[PBEsol+SOC] TaMn2In (P4/mmm), spins ferromagnetic: net spin moment = 0.66 μB/atom
[PBEsol+SOC] monoclinic U2CoS5 (C2/c), +3% (001) biaxial strain: net spin moment = 0.49 μB/atom
[r2SCAN] cubic TaIrCo4 (F-43m), -1.5% (001) biaxial strain: net spin moment = 1.23 μB/atom
[HSE06] orthorhombic MnFeZn4 (Immm), shear strain of +1.12% between the [100] and [001] directions: net spin moment = 1.08 μB/atom
[CAM-B3LYP] Li2PbMnCl6 (P-1), spins 120° spiral: net spin moment = 0.00 μB/atom
[rVV10+U] Gd2Rh3Al (R-3m): net spin moment = 2.38 μB/atom
[BLYP] InMn2Rh3 (P4/mmm), +1.6% uniaxial strain along [001]: net spin moment = 1.38 μB/atom
[CAM-B3LYP] trigonal MnN2O2 (P-3m1): net spin moment = 0.60 μB/atom
[LDA] trigonal Mo2Ta2S3Te5 (P3m1): net spin moment = 0.00 μB/atom
[BEEF-vdW] cubic LiMnAu2 (Fm-3m), spin-parallel state: net spin moment = 1.08 μB/atom
[r2SCAN] rhombohedral Sc4RhCo2Hg (R-3m): net spin moment = 0.26 μB/atom
[MS1] tetragonal MnPd5Si (P4/mmm), +3.6% (001) biaxial strain: net spin moment = 0.61 μB/atom
[mBEEF] tetragonal USeAs (P4/nmm): net spin moment = 0.87 μB/atom; vs experiment: saturation moment per atom 0.43 μB (4.2 K, spontaneous moment from easy-axis magnetisation)
[PBEsol+SOC] hexagonal CoZn8 (P-62m): net spin moment = 0.04 μB/atom
[PBEsol] monoclinic Fe2Pt3Ni2 (Cm), -2% (010) biaxial strain: net spin moment = 1.12 μB/atom
[HSEsol] cubic NpO2 (Fm-3m): net spin moment = 1.00 μB/atom
[LDA] MnPd4 (P-1): net spin moment = 0.00 μB/atom
[PBEsol] NiW (Pm-3m), on the lattice of NiMn: net spin moment = 0.00 μB/atom
[r2SCAN] orthorhombic Co6In5Al (Cmmm): net spin moment = 0.37 μB/atom
[PBEsol] orthorhombic MnCo4Ga3 (Pmmm), +2.4% biaxial strain in (100), no Poisson relaxation: net spin moment = 0.58 μB/atom
[HSE06] monoclinic BaCaMn4As4 (Pm), +2% biaxial strain in (001), no Poisson relaxation: net spin moment = 0.00 μB/atom
[PBEsol] Pt4CoAl5 (P4/mmm), on the lattice of Rh4CoAl5: net spin moment = 0.06 μB/atom
[r2SCAN] monoclinic Zr4CoRh5Sn4 (Pm): net spin moment = 0.14 μB/atom
[mBEEF] PuSb (Fm-3m), +1.5% biaxial strain in the (001) plane: net spin moment = 2.51 μB/atom; vs experiment: unstrained PuSb (Fm-3m): saturation moment per atom 0.34 μB (single crystal, 5 K, SQUID magnetization)
[PBEsol] orthorhombic Fe5Al3 (Cmmm), [001] axis strained uniaxially by +0.75%: net spin moment = 0.42 μB/atom
[r2SCAN] monoclinic Mo6MnFeAl4C4 (Cm), [010] axis strained uniaxially by +2.4%: net spin moment = 0.18 μB/atom
[EV93] Fe6GaGe (P-6m2), -3% biaxial strain in the (0001) plane: net spin moment = 1.67 μB/atom
[r²SCAN+D3(BJ)] monoclinic C16H24Br4CuN2 (C2), at the lattice parameters of C16H24Cl4CuN2: net spin moment = 0.02 μB/atom
[PBEsol] ZrRuMnAl (F-43m): net spin moment = 0.49 μB/atom
[r2SCAN] Mn3CuAl4 (Pmmm), +2.4% biaxial strain in the (001) plane, other dimensions held: net spin moment = 1.10 μB/atom
[BEEF-vdW] orthorhombic Cu2MnSnS4 (Aem2): net spin moment = 0.59 μB/atom; vs experiment: Cu2MnSnS4 (I-42m): saturation moment per atom 0.5875 μB (in a saturating field, 1.4 K, vibrating-sample magnetometry)
[optB86b-vdW] Re2Sn2S7Se (P3m1): net spin moment = 0.14 μB/atom